DFT results

PBEsol predicts that the point defect Sb_Si (site 1 of 2) in HfZrSi2O8 (I-4m2) (1 of 6 replaced) has a theoretical largest gap near EF of 2.563 eV and a theoretical gap between the highest occupied and lowest unoccupied levels of 0.000 eV.
PBE predicts that the point defect Ga_Zn in magnesium zinc oxide (Mg3ZnO4) (P3m1) (1 of 4 replaced) has a theoretical largest gap near EF of 2.123 eV and a theoretical gap between the highest occupied and lowest unoccupied levels of 0.000 eV.
PBEsol gives indium aluminum arsenide (In3Al2As5) (Cm) a theoretical largest gap near EF of 0.305 eV and a theoretical gap between the highest occupied and lowest unoccupied levels of 0.305 eV.
HSE03 gives AuAlC2N4 (C2/m) a theoretical largest gap near EF of 2.912 eV and a theoretical gap between the highest occupied and lowest unoccupied levels of 2.912 eV.
HSE06@PBE gives the point defect S_Te (q = 0) in Pb2STe (R-3m) (supercell of 28 atoms) a theoretical largest gap near EF of 1.176 eV and a theoretical gap between the highest occupied and lowest unoccupied levels of 1.176 eV.
PBEsol gives the point defect Pt_i (q = 0) in potassium platinum sulfide (KPt2S3) (R-3m) (supercell of 24 atoms) a theoretical largest gap near EF of 0.869 eV and a theoretical gap between the highest occupied and lowest unoccupied levels of 0.869 eV.
PBEsol predicts that tungsten molybdenum selenide (W3MoSe8) (Pmm2) has a theoretical largest gap near EF of 0.772 eV and a theoretical gap between the highest occupied and lowest unoccupied levels of 0.772 eV.
Experimentally, Cd0.25Zn0.75S (alloy, P63mc) has a band gap of 3.2 eV (film, optical absorption). PBE0 predicts that the point defect V_S (q = 0) (site 1 of 4) in cadmium zinc sulfide (CdZn3S4) (P3m1) (supercell of 32 atoms) has a theoretical largest gap near EF of 3.040 eV and a theoretical gap between the highest occupied and lowest unoccupied levels of 3.040 eV.
PBEsol predicts that the point defect Ga_Ge (site 1 of 2) in SnGe2N4 (P21/m) (1 of 12 replaced) has a theoretical largest gap near EF of 1.116 eV and a theoretical gap between the highest occupied and lowest unoccupied levels of 0.000 eV.
HSE06 gives the point defect Se_i (q = 0) in Sn3SSeTe (P3m1) (supercell of 24 atoms) a theoretical largest gap near EF of 0.244 eV and a theoretical gap between the highest occupied and lowest unoccupied levels of 0.244 eV.
PBE gives scandium indium nitride (Sc6InN7) (C2/m) a theoretical largest gap near EF of 0.520 eV and a theoretical gap between the highest occupied and lowest unoccupied levels of 0.520 eV.
HSE06 predicts that the point defect Bi_Te (4-fold site) in cesium calcium yttrium telluride (CsCaYTe3) (Cmcm) (1 of 18 replaced) has a theoretical largest gap near EF of 1.103 eV, a theoretical gap between the highest occupied and lowest unoccupied levels of 0.872 eV, a net spin magnetisation per cell of 1 μB and a largest local spin magnetic moment μ_spin of 0.512 μB.